Calculated properties

With r²SCAN, we obtain for C12H8Br2O2S (space group C2/c) a r2SCAN band gap without spin-orbit coupling of 3.61 eV.
Calculations on the thallium silver sulfide TlAgS (space group Pnma) with r²SCAN yield a r2SCAN band gap without spin-orbit coupling of 0.65 eV.
With r²SCAN, we obtain for LiSi2N3 (space group Cmc21) a r2SCAN band gap without spin-orbit coupling of 5.75 eV. Experiment gives it an optical gap of 6.4 eV (the energy of exciton creation, at an unstated temperature, by diffuse reflectance).
With r²SCAN, we obtain for the barium strontium molybdenum oxide Ba₂SrMoO₆ (space group C2/m) a r2SCAN band gap without spin-orbit coupling of 2.57 eV.
With r²SCAN, we obtain for KSc(SO4)2 (space group C2/m) a r2SCAN band gap without spin-orbit coupling of 4.99 eV.
With r²SCAN, we obtain for phenakite-type Li₂O₄Se a r2SCAN band gap without spin-orbit coupling of 4.93 eV.
With r²SCAN, we obtain for the thallium calcium hafnium fluoride TlCaHfF₇ (space group Cmcm) a r2SCAN band gap without spin-orbit coupling of 5.92 eV.
Calculations on GeIn₂O₆Zn (space group R3) with r²SCAN yield a r2SCAN band gap without spin-orbit coupling of 2.13 eV.
Calculations on C₁₈H₁₂Lu₂O₁₄ (space group P1̄) with r²SCAN yield a r2SCAN band gap without spin-orbit coupling of 3.30 eV.
Calculations on C₁₂H₁₅Cl₂NO₂S (space group Cc) with r²SCAN yield a r2SCAN band gap without spin-orbit coupling of 4.00 eV.
Calculations on C₁₀H₁₃ClO₂ (space group P2₁) with r²SCAN yield a r2SCAN band gap without spin-orbit coupling of 3.89 eV.
Calculations on K2As2Se3S (space group P1) with r²SCAN yield a r2SCAN band gap without spin-orbit coupling of 1.62 eV.
Calculations on the hafnium zirconium sulfide HfZrS₄ (space group C2/m) with r²SCAN yield a r2SCAN band gap without spin-orbit coupling of 1.17 eV.
With r²SCAN, we obtain for GaO₄P (space group P2₁) a r2SCAN band gap without spin-orbit coupling of 5.40 eV. In the lab, GaO4P (P3121) shows a band gap of 7.1 eV.
With r²SCAN, we obtain for MgSn3Cl8 (space group C222) a r2SCAN band gap without spin-orbit coupling of 2.00 eV.
Calculations on C₁₆H₁₇ClO (space group P1̄) with r²SCAN yield a r2SCAN band gap without spin-orbit coupling of 3.30 eV.
Calculations on Rb2PbCl2F4 (space group I4/mmm) with r²SCAN yield a r2SCAN band gap without spin-orbit coupling of 3.45 eV.
Calculations on C₁₂H₁₂N₂O₃ (space group P1̄) with r²SCAN yield a r2SCAN band gap without spin-orbit coupling of 1.80 eV.
Calculations on C₈H₆Br₄ (space group P1̄) with r²SCAN yield a r2SCAN band gap without spin-orbit coupling of 3.50 eV.
Calculations on Cl₂HLu (space group P6₃/mmc) with r²SCAN yield a r2SCAN band gap without spin-orbit coupling of 4.64 eV.
Calculations on the potassium sodium thallium oxide KNaTl₂O₂ (space group Cm) with r²SCAN yield a r2SCAN band gap without spin-orbit coupling of 1.37 eV.
Calculations on O₅SeTi (space group C2/c) with r²SCAN yield a r2SCAN band gap without spin-orbit coupling of 3.12 eV.
With r²SCAN, we obtain for Bi₂GePo₄ (space group R3̄m) a r2SCAN band gap without spin-orbit coupling of 0.20 eV.
With r²SCAN, we obtain for CuIn₅S₄Se₄ (space group P4̄2m) a r2SCAN band gap without spin-orbit coupling of 0.62 eV. Experiment gives CuIn5S4Se4 (phase not stated) a band gap of 1.3 eV (film, spray pyrolysis).
Calculations on IO₆Rb₅ (space group C2/m) with r²SCAN yield a r2SCAN band gap without spin-orbit coupling of 2.16 eV.
With r²SCAN, we obtain for CsYW2O8 (space group P-3m1) a r2SCAN band gap without spin-orbit coupling of 5.11 eV.
Calculations on Bi₃Br₃CaO₄ (space group I4mm) with r²SCAN yield a r2SCAN band gap without spin-orbit coupling of 1.25 eV.
With r²SCAN, we obtain for LiCoPtS4 (space group Imma) a r2SCAN band gap without spin-orbit coupling of 1.10 eV.
With r²SCAN, we obtain for the cesium silver tin telluride Cs₂Ag₂SnTe₄ (space group Fmm2) a r2SCAN band gap without spin-orbit coupling of 0.79 eV.
Calculations on SnCl₄·3H₂O (space group P2₁/c) with r²SCAN yield a r2SCAN band gap without spin-orbit coupling of 3.98 eV.
Calculations on I₆SSn₄ (space group C2/m) with r²SCAN yield a r2SCAN band gap without spin-orbit coupling of 1.41 eV.
With r²SCAN, we obtain for As₂MoO₉Rb₂ (space group P1̄) a r2SCAN band gap without spin-orbit coupling of 3.13 eV.